Calculated properties

Formula & Space group & System & Theory & Result & expt. \\
\hline
alpha-alane (AlH3) & - & 3 GPa & PET-MAD-S 1.6+D3(BJ) (machine-learned potential) & lowest ω_opt(Γ) (< 0 if imaginary) 296.6 cm⁻¹ & - \\
VFeGe & P-62m, No. 189 & - & PET-OMat-S (machine-learned potential) & lowest ω_opt(Γ) (< 0 if imaginary) 100.2 cm⁻¹ & - \\
RuNi3Si8 & Cmmm & - & GFN1-xTB (tight binding) & lowest ω_opt(Γ) (< 0 if imaginary) -100.9 cm⁻¹ & - \\
ThGeO4 & I41/a, No. 88 & +1.5% equibiaxial strain in (001), other strain components zero & PBEsol & lowest ω_opt(Γ) (< 0 if imaginary) 108.7 cm⁻¹; average high-frequency dielectric constant 4.523; zero-frequency electronic refractive index (directional average) 2.127; ne − no -0.010 & unstrained ThGeO4 (I41/amd): refractive index 1.954 (at 589 nm, along c, polarizing microscope) \\
PbF2 & P41212 & on the lattice of SnF2 & PBEsol & lowest ω_opt(Γ) (< 0 if imaginary) 24.18 cm⁻¹; average high-frequency dielectric constant 3.497; zero-frequency electronic refractive index (directional average) 1.870; ne − no 0.031 & unstrained PbF2 (phase not stated): electronic permittivity 3.08, refractive index 1.7 (infrared) \\
Mn6Zn2CSe & P4/mmm & - & MACE-MPA-0 (machine-learned potential) & lowest ω_opt(Γ) (< 0 if imaginary) -159.5 cm⁻¹ & - \\
GaBNP & P-6m2, No. 187 & biaxial ε∥ = -1%, (0001) plane & PET-OMat-S+D3(BJ) (machine-learned potential) & lowest ω_opt(Γ) (< 0 if imaginary) -48.44 cm⁻¹ & - \\
CoCu3 & C2/m & - & PET-OMat-S (machine-learned potential) & lowest ω_opt(Γ) (< 0 if imaginary) 120.3 cm⁻¹ & - \\
YScInN3 & I4mm & - & r2SCAN & lowest ω_opt(Γ) (< 0 if imaginary) 114.4 cm⁻¹ & - \\
CaF2 & Fm-3m, No. 225 & uniaxial strain ∥ [001]: +3% & PBEsol & lowest ω_opt(Γ) (< 0 if imaginary) 241.5 cm⁻¹; average high-frequency dielectric constant 2.303 & unstrained CaF2 (Fm-3m): electronic permittivity 2.04 \\
wurtzite GaAs & P63mc & - & PBEsol+D3 & lowest ω_opt(Γ) (< 0 if imaginary) 51.84 cm⁻¹ & - \\
β-Si3N4 & P63/m & - & r2SCAN & lowest ω_opt(Γ) (< 0 if imaginary) 185.1 cm⁻¹; average high-frequency dielectric constant 4.005; zero-frequency electronic refractive index (directional average) 2.001; ne − no 0.020 & electronic permittivity 4, refractive index 2.05 (β, at 589 nm, least principal value, depends strongly on additives or impurities) \\